First-principles data

Crystal  Symmetry  System  Functional  Remark  Result  experiment
rhombohedral Ti4Co7Si4  R3m, #160  -  r²SCAN  -  formation energy per atom -0.7 eV/atom  -
monoclinic Na2HgSe2  C2/m, #12  -  r2SCAN+rVV10  -  G 9 GPa; Young's modulus E 23 GPa  -
K16Cd8OTe15  Pmc21  -  r2SCAN+rVV10  -  bulk modulus K 19 GPa  -
tetragonal PdCu3  I4/mmm, #139  -  r²SCAN  -  V/N 12 Å^3/atom  PdCu3 (P4/mmm): volume 12.50 Å³/atom (diffraction)
triclinic Sr24RuSi8O7  P-1, #2  -  r2SCAN+rVV10  -  G 29 GPa; Young's modulus E 71 GPa  -
trigonal diphosphorus pentoxide  P321, #150  -  GW (G0W0 from r2SCAN)  -  theoretical energy band gap 8.2 eV  P2O5 (amorphous): optical gap 8.6 eV (UV absorption edge)
rhombohedral Zr2CN(10-14) surface  R-3m, #166  -  r²SCAN  -  E_vac − EF 2.8 eV  -
orthorhombic magnesium ferrite  C2221, #20  element: O  r²SCAN  -  formation energy of a surface O vacancy 3.40 eV  -
trigonal La4Nd2O9  P-3m1, #164  -  r²SCAN  -  bulk modulus K 126 GPa  -
hexagonal Y5Ge3C(10-11) surface  P63/mcm, #193  -  PBEsol  -  E_vac − EF 2.9 eV  -
Y2GeSi  P21/m  (210) surface  r²SCAN  -  E_vac − EF 3.6 eV  -
hexagonal BiCo3C9O9  P63mc, #186  -  r2SCAN+rVV10  -  bulk modulus K 9 GPa  -
trigonal CeNb2C3  P-3m1, #164  -  r²SCAN  -  G 139 GPa; Young's modulus E 349 GPa  -
tetragonal NiPt2Cu  P4/mmm, #123  -  r²SCAN  -  formation energy per atom -0.1 eV/atom  -
monoclinic BiAsS3  P21/c, #14  -  HSE06  -  theoretical smallest direct gap 2.37 eV; theoretical SOC-corrected band gap 1.82 eV  -
orthorhombic Ra2BaLaPd4  Pmm2, #25  -  r²SCAN  -  bulk modulus K 42 GPa  -
tetragonal ScHf4Te4  I4/m, #87  -  PBEsol  -  mass density 9.93 g cm⁻³; ΔE vs. competing phases 109 meV per atom; D(EF) 0.73 per eV per atom  -
rhombohedral ScRhO3  R-3, #148  -  r²SCAN  -  mass density 5.84 g cm⁻³; cohesive energy 5.91 eV/atom  -
LaRh2Si2  I4/mmm  -  r²SCAN  -  V/N 18 Å^3/atom  -
cubic Ru2GaGe  Fm-3m, #225  -  r²SCAN  -  G 88 GPa; Young's modulus E 235 GPa  -
orthorhombic CaTi4O6  Cmcm, #63  -  r²SCAN  -  V/N 10 Å^3/atom  -
orthorhombic Ga12Sn5SiO30  Amm2, #38  -  r2SCANh  -  magnetic moment per atom 0.0 Bohr magnetons per atom  -
monoclinic Ca4Ni3O10  P21/c, #14  -  HSE06  -  theoretical energy band gap 2.3 eV  -
triclinic Sc2TiO5  P1, #1  -  r²SCAN  -  magnetic moment per atom 0.0 Bohr magnetons per atom  -
trigonal K2Na4Ba3O6  P-3m1, #164  -  r2SCAN+rVV10  -  G 28 GPa; Young's modulus E 70 GPa  -
Hf15MoGe16  Cm  -  r²SCAN  the magnetic order is undecided  magnetic moment per atom 0.0 Bohr magnetons per atom  -
tetragonal Ni2FeSb  P4/nmm, #129  -  r²SCAN  the magnetic order is undecided  maximum local moment m_max 2.93 μ_B; net magnetization 0.66 T; absolute spin polarisation at the Fermi level 13 %; min(E_non-FM) − EFM 3 meV per magnetic atom  -
rhombohedral gallium germanium telluride  R-3m, #166  -  HSE06  -  theoretical energy band gap 0.9 eV  -
Ni3Pt2  R-3m  -  r²SCAN  -  formation energy per atom 0.0 eV/atom  -
rocksalt calcium polonide  -  -  HSE06  -  theoretical energy band gap 2.1 eV  -
monoclinic LaGd5Al6O18  P21/m, #11  interstitial hydrogen atom (H_{i})  r²SCAN  may include the filling of a band  binding energy (BE) of one additional H atom -3.56 eV  -
MgZr  P4/nmm  face: (0 0 1)  a learned potential, on slabs that it relaxed and DFT didn't  -  area-weighted surface energy of the Wulff shape (MLIP-relaxed slabs, no DFT relaxation) 1.17 J m-2; Wulff area fraction of the main facet family from slabs relaxed with a machine-learning potential but not with DFT 34 %; flatness of the Wulff construction from slabs optimized with a machine-learned interatomic potential and not with DFT 1.52; Wulff shape elongation (MLIP-relaxed slabs, no DFT relaxation) 1; Wulff shape sphericity (MLIP-relaxed slabs, no DFT relaxation) 0.91; relative area of the {001} form in the equilibrium morphology (slabs optimised with a machine-learning force field, not by DFT) 34 %  -